Simulation summary

ThCr2Si2-type Ru₂BaAs₂ by r2SCAN → highest zone-centre vibrational wavenumber excluding the longitudinal-optical (LO) shift 278 cm^-1, lowest optical phonon frequency 76 cm^-1, frequency ω for in-phase motion of barium and its periodic copies 70 cm^-1
RuZrB₃ (Cmcm, No. 63) by PBEsol → E_f -0.74 eV atom⁻¹
BiCs₃Cl₆ (Fm-3m, No. 225) by r²SCAN+rVV10 → lowest optical phonon frequency -58 cm^-1, phonon ω_max 285 cm^-1
YAg2 (I4/mmm) by r²SCAN+rVV10 → E_f -0.31 eV atom⁻¹ [measured: formation enthalpy -79.8 kJ/mol (high-temperature direct synthesis calorimetry)]
LiHgBF₆ (P1, No. 1), start: r²SCAN by G₀W₀@r²SCAN → minimum direct gap from r²SCAN-based G₀W₀ 9.39 eV, r2SCAN-based G0W0 direct–fundamental gap difference 0.25 eV
H₅O₂F (C2/m, No. 12) by r²SCAN+rVV10 → magnetic moment 0.00 Bohr magnetons per atom
GaPH₂Br₂ (C222₁, No. 20) by r2SCAN → density 2.97 g/cm3, cohesive energy per atom 2.79 eV atom⁻¹
PtSr₂ (R-3m, No. 166) by r²SCAN+rVV10 → average volume per atom 37.8 Å³/atom
Zr₂Ge₂SbTe (P4mm, No. 99) by isotropic Eliashberg theory in PBEsol → isotropic Eliashberg T_c 0.0 K
Ni3Ga2Si (P6/mmm) by r2SCAN → average volume per atom 13.5 Å³/atom
NbHgO₃ (C2/m, No. 12) by r²SCAN+D4 → theoretical min. direct gap 3.34 eV
Li7NiMo2O10 (P-1) by r2SCAN → average volume per atom 8.8 Å³/atom
CdPt₃ (Cmmm, No. 65) by time-dependent r²SCAN → energy of the dominant peak in the electron energy-loss spectrum from time-dependent DFT 32.5 eV
CoNiBeSi (P42/mmc) by r²SCAN, quasi-harmonic to first order → r²SCAN orientation-averaged coefficient of linear thermal expansion at 300 K 9.5 ppm/°C, average linear thermal expansion coefficient from 300 to 1000 K calculated with r2SCAN 10.9 ppm/°C, thermodynamic Gruneisen parameter γ_th at T = 300 K from the r2SCAN meta-GGA 1.71, (∂P/∂T)_V at 300 K (r2SCAN) 6.10 MPa/K
β-Li2SO4 (P21/c) by r2SCAN → high-frequency dielectric constant 2.22
AgSbS₂ (Fdd2, No. 43) by r²SCAN+rVV10 → density 5.65 g/cm3, signed distance to the hull of all other phases (positive above) 24 meV atom⁻¹, cohesive energy per atom 3.27 eV atom⁻¹ [measured: AgSbS2 (miargyrite, C2/c): density 5.25 g/cm³]
ZnSrSi₂O₆ (C2/c, No. 15) by r2SCAN → density 4.35 g/cm3, signed distance to the hull of all other phases (positive above) 26 meV atom⁻¹, cohesive energy per atom 5.83 eV atom⁻¹
Al₂AcSi₂ (P-3m1, No. 164) by PBEsol → theoretical bandgap 0.00 eV
ZrCaN₂ (R-3m, No. 166) by r2SCAN → highest hole effective mass in any crystal direction 0.97 mₑ, separation ΔE between the top valence band and the next lower band at the hole band edge 0.00 eV, minimum CB to CB+1 separation ΔE_min around the CBM 4.22 eV, minimum splitting between the top two valence bands near the VBM 0.00 eV, energy separation between the CBM and the opposite-spin conduction band edge 0.00 eV, absolute VBM offset between spin channels 0.00 eV
LuBi3O4Cl4 (Amm2) by r²SCAN+D4 → E_f -1.96 eV atom⁻¹
CrSiB (Cmcm, No. 63) by r2SCAN → average volume per atom 9.4 Å³/atom
Li2SnO2 (P21/m) by optB86b-vdW → average volume per atom 13.8 Å³/atom
CdI₂O₆ (P1, No. 1) by PBEsol → magnetic moment 0.00 Bohr magnetons per atom
ZnCs₄Ge₃Cl₁₂ (R3m, No. 160) by r²SCAN+rVV10 → lowest zone-center optical phonon frequency 14 cm^-1, maximum phonon frequency ω_max at Γ (with NAC) 308 cm^-1, mean wavenumber of the polar vibrational modes 16 cm^-1